Computed values

Within r²SCAN+D3(BJ)-ATM, Li2O (space group P42/mnm) (-3.6% biaxial strain in the (110) plane, other dimensions held) (remark: without LO-TO splitting) is found to have a top optical phonon of 799 cm-1. Experiment gives unstrained Li2O (antifluorite, Fm-3m) a highest zone-centre phonon of 520 cm⁻¹ (powder, Raman spectroscopy).
In4GaSb5 (space group Imm2, #44) (+1.2% biaxial strain parallel to (001)) was studied in DFT-PBEsol (remark: without LO-TO splitting), where its top optical phonon equals 197 cm-1.
ScCuSe2 (space group P-42_1m, #113) was studied in r²SCAN+D3(BJ) (remark: without LO-TO splitting), where its top optical phonon equals 260 cm-1.
TiN (space group P-6m2) was studied in DFT-PBEsol (remark: without LO-TO splitting), where its top optical phonon equals 522 cm-1.
CaHgCl2 (space group R-3m, #166) (+1.12% [0001]/[11-20] shear strain) was studied in DFT-PBEsol (remark: without LO-TO splitting), where its top optical phonon equals 268 cm-1.
Within hybrid DFT (HSE06), In2Ga2S5Se (space group C2, #5) (remark: without LO-TO splitting) is found to have a top optical phonon of 353 cm-1.
Within DFT-PBEsol, KNa2Sb (space group Fm-3m, #225) (+1.6% biaxial strain parallel to (001)) (remark: without LO-TO splitting) is found to have a top optical phonon of 147 cm-1.
LaCuO2 (space group P6_3/mmc, #194) was studied in hybrid DFT (HSE06) (remark: without LO-TO splitting), where its top optical phonon equals 705 cm-1. When LaCuO2 (3-layer polytype, R-3m) is measured, the highest zone-centre phonon is 652 cm⁻¹ (powder, Raman).
Cu2SiSe3 (space group Imm2, #44) (at p = 2 GPa) was studied in PET-OMat-S (machine-learned potential) (remark: without LO-TO splitting), where its top optical phonon equals 420 cm-1.
Ag3Pd (space group I4/mmm, #139) was studied in DFT (r2SCAN) (remark: without LO-TO splitting), where its top optical phonon equals 181 cm-1.
IrIn6 (space group P4/mmm, #123) (+1.5% biaxial strain parallel to (110)) was studied in DFT (r2SCAN) (remark: without LO-TO splitting), where its top optical phonon equals 160 cm-1.
YScSi (space group I4/mmm, #139) was studied in MACE-MPA-0 (machine-learned potential) (remark: without LO-TO splitting), where its top optical phonon equals 260 cm-1.